Within a hybrid's calculation of manganese's light (HSE06 ΔSCF on r2SCAN+U's structure, scaled to measurement), BaMg(CO3)2 (R-3c) is found to have a photon energy of Mn(II) emission of 1.91 eV.
Within DFT (r2SCAN), tetragonal Co2CeAs2 (No. 139) is found to have a formation energy from the elements of -0.74 eV per atom.